Compound  Space group  Case  Method  Remark  Result  experiment
K2PtH4  No. 139  -1.6% uniaxial deformation along [100]  PBEsol  -  V/N 17.7 Å^3/atom  -
CrZn2Te3  Imm2  at 3 GPa  PBE  -  density of states N(E) averaged over approximately EF ± 0.2 eV 0.386 states/eV per atom; spin polarization near EF 100 %; maximum spin magnetic moment on a single atom 3.578 μ_B  -
B2PN  No. 115  at p = 2 GPa  PET-MAD-S 1.6 (machine-learned potential)  -  lowest zone-center optical phonon frequency (negative if imaginary) 433.8 cm⁻¹  -
GeSn2N4  No. 11  +2% uniaxial deformation along [001]  AM05  doubtful: the gap is so narrow that the bands may be inverted  hole conductivity effective mass (directional harmonic mean) 3.533 m_0  -
potassium germanium iodide  No. 160  using the TlGeI3 cell parameters  HSE06@PBE  -  theoretical smallest direct gap 1.390 eV  -
CoMoS2Se2  No. 8  -  rev-vdW-DF2  -  mean distance between the cobalt site and the 6 closest atoms 2.392 angstrom  -
HfSSe  P3m1  -  PBE+D3(BJ)  -  V/N 23.0 Å^3/atom  -
NiAs-type SnCu  -  +0.75% uniaxial deformation along [0001]  PBEsol  -  V/N 18.4 Å^3/atom  unstrained SnCu (P63/mmc): volume 19.33 Å³/atom (diffraction)
NaBaIn3P4  P-43m  -  PBE+D4  doubtful; without LO-TO splitting  highest optical phonon frequency at Γ 373 cm⁻¹  -
Hg2SSe  P3m1  +2.4% biaxial strain in the (0001) plane  PBE  -  V/N 29.6 Å^3/atom  -
Ga2AlSb3  No. 44  at p = 3 GPa  PET-MAD-S 1.6+D3(BJ) (machine-learned potential)  -  V/N 27.2 Å^3/atom  -
LiH  Fm-3m  +1% uniaxial strain along [111]  PBEsol  -  theoretical smallest direct gap 2.762 eV  -
Co  Fm-3m  -  r2SCAN  -  V/N 10.8 Å^3/atom  volume 11.13 Å³/atom (291 K, diffraction)
MgZn5O6  P3m1  -  LDA  doubtful: it includes the strain energy of another functional's geometry  ΔEf -2.02 eV per atom  -
ZrNiSi2  No. 31  -1.5% equibiaxial strain in (010)  SCAN  -  theoretical band gap Eg 0.00 eV  -
Mg3Zn2O5  No. 166  -  AM05  -  theoretical band gap Eg 2.42 eV  -
Re2Se3Te  No. 31  -  PBEsol  -  density of states N(E) averaged over approximately EF ± 0.4 eV 0.743 states/eV per atom  -
FeCoTe2  Imm2  +2.4% biaxial strain in the (001) plane  PBEsol  -  a-axis lattice constant 4.028 angstrom; length of lattice vector b 10.45 angstrom; length of lattice vector c 6.694 angstrom; mass density 8.724 g/cm^3; mean NN distance 2.534 angstrom; distance from tellurium to the closest atom in its first coordination shell 2.552 angstrom  -
MgZrOs2C4  No. 99  +2% equibiaxial strain in (110)  PW91  -  theoretical band gap Eg 0.00 eV  -
PtAuGe2  Pnnm  -  LDA  -  theoretical band gap Eg 0.00 eV  -
InHgB2C2  P-3m1  -  r2SCAN+rVV10  -  ΔEf 0.38 eV per atom  -
TaPtS4  P2/m  at 6 GPa  PBE+D3(BJ)  -  a-axis lattice constant 5.141 angstrom; length of lattice vector b 3.435 angstrom; length of lattice vector c 5.838 angstrom; mass density 8.124 g/cm^3; mean NN distance 2.412 angstrom; mean distance between the sulfur site and the 3 closest atoms 2.426 angstrom  -
cubic SRO  -  -  PBEsol  -  density of states N(E) averaged over approximately EF ± 0.2 eV 0.597 states/eV per atom; spin polarization near EF 8.81 %  -
CdZnSSe  No. 156  -  PBEsol  -  V/N 23.5 Å^3/atom  -
gamma-zirconium monohydride  No. 131  -  SCAN  -  density of states N(E) averaged over approximately EF ± 0.2 eV 0.473 states/eV per atom; average vF 3.951 10⁵ m/s  -
CuSbF4  No. 65  at p = 8 GPa  PW91  -  V/N 13.8 Å^3/atom  -
Y2MnFeO6  No. 225  -  PBE  -  net magnetization 0.70 Bohr magnetons per atom  -
magnesia  -  -  PBEsol  -  mass density 3.575 g/cm^3; mean NN distance 2.107 angstrom; a-axis lattice constant 4.215 angstrom; mean distance between the magnesium site and the 6 closest atoms 2.107 angstrom  density 3.58 g/cm³ (magnesia), a = 4.211 Å (periclase, powder, from nitrate calcined at 700 C, 90 nm crystallites)
SiGe  No. 8  -3% uniaxial deformation along [100]  PBEsol  -  V/N 22.7 Å^3/atom  -
Hg2Zn2S3Se  No. 156  -  PBEsol  -  ΔEf -0.43 eV per atom  -
Sn2PbSi  No. 25  -0.75% equibiaxial strain in (001)  PBE  doubtful  density of states N(E) averaged over approximately EF ± 0.2 eV 0.136 states/eV per atom  -
antiperovskite Sc3InN  Pm-3m  -4.5% biaxial strain in the (001) plane, other dimensions held  PBE  without LO-TO splitting  highest optical phonon frequency at Γ 586 cm⁻¹  -